DFT results

PBEsol predicts that Ta2Al in I41/amd has a mean atomic volume of 16.8 A^3/atom.
r²SCAN gives ordered Mg0.25Hg0.25Zn0.5Se in I-4 a mean atomic volume of 25.1 A^3/atom.
PBEsol gives Li2Cu2In8As3PS8 in Pm a mean atomic volume of 23.4 A^3/atom.
non-SCC DFTB (tight binding) predicts that alpha-quartz SiO2 has a mean atomic volume of 12.3 A^3/atom. As measured, it has a volume of 12.57 Å³/atom (diffraction).
r²SCAN-L gives Mg6Sb2N in Fm-3m a mean atomic volume of 19.0 A^3/atom.
r²SCAN predicts that AgAuCdO4 in P-1 has a mean atomic volume of 12.6 A^3/atom.
PBEsol predicts that Ag2ZrCl6 in R-3 has a mean atomic volume of 24.4 A^3/atom.
PBEsol predicts that Cs2SrZn2Se4 in C2/m has a mean atomic volume of 30.0 A^3/atom.
PET-OMat-S (machine-learned potential) predicts that Ti5Co6Ni in Immm has a mean atomic volume of 12.6 A^3/atom.
HSE06 gives quadruple perovskite YMn3Al4O12 (remark: not the ground state) a mean atomic volume of 9.2 A^3/atom.
r²SCAN gives InGa2B2N5 in P1 a mean atomic volume of 9.5 A^3/atom.
r²SCAN gives OsTlO3 in R-3 a mean atomic volume of 16.9 A^3/atom.
GFN1-xTB (tight binding) gives Ga4As2PBi in P-42m a mean atomic volume of 26.8 A^3/atom.
HSE06 predicts that ordered Ta1.5Nb1.5GaN in Cm has a mean atomic volume of 14.3 A^3/atom.
PBEsol gives FeAsP in P2/m a mean atomic volume of 13.5 A^3/atom.
OFR2 predicts that ordered CdTe0.25S0.5Se0.25 in Cm has a mean atomic volume of 27.9 A^3/atom.
PBEsol predicts that PdAgO2 in P2/m has a mean atomic volume of 13.0 A^3/atom.
HSE06 predicts that MgZn2Se2Te in Cm has a mean atomic volume of 26.1 A^3/atom.
PET-OMat-S+D3(BJ) (machine-learned potential) predicts that Rb2TiBr4Cl2 in I4/mmm has a mean atomic volume of 30.5 A^3/atom.
PBEsol gives In3Ga2P4Sb in Cm a mean atomic volume of 24.9 A^3/atom.
r²SCAN gives Ba4Zn2Bi3Sb in Cm a mean atomic volume of 38.1 A^3/atom.
EAM (force field) predicts that Fe2Pd5 in C2/c has a mean atomic volume of 14.0 A^3/atom.
r²SCAN gives ordered V3As0.25P0.75 in Fm-3 a mean atomic volume of 12.4 A^3/atom.
MACE-MPA-0 (machine-learned potential) predicts that ordered HgSi0.5Ge0.5O3 in R-3 has a mean atomic volume of 10.7 A^3/atom.